DFT results

| formula | space group | system | functional | remark | result | lab value |
|---|---|---|---|---|---|---|
| Ag2O3 | Fdd2 | - | DD-PBE0 | - | calculated widest gap near the Fermi level 1.345 eV; calculated gap between filled and empty levels 1.345 eV | - |
| Cd₂SnPbAs₂Sb₂ | C2 | - | revTPSS | - | density of states within about 0.4 eV of the Fermi level 0.145 states/eV per atom | - |
| ordered PbSe₀.₅Te₀.₅ | P2/m | S(Se) (site 2 of 2), 1 out of 6 | HSE06 hybrid DFT | doubtful: the cells may differ in a second way, such as a distortion that only some of them made, so their differences needn't come from the stated change | calculated widest gap near the Fermi level 0.959 eV | undoped PbSe0.5Te0.5 (alloy, Fm-3m): band gap 0.3 eV (300 K, optical gap) |
| Cr₂GaSe₄ | Fd3̄m | - | r2SCAN+rVV10 | - | density of states within about 0.4 eV of the Fermi level 0.326 states/eV per atom; spin polarisation near the Fermi level 67.55 %; largest spin moment on one atom 3.323 μB | - |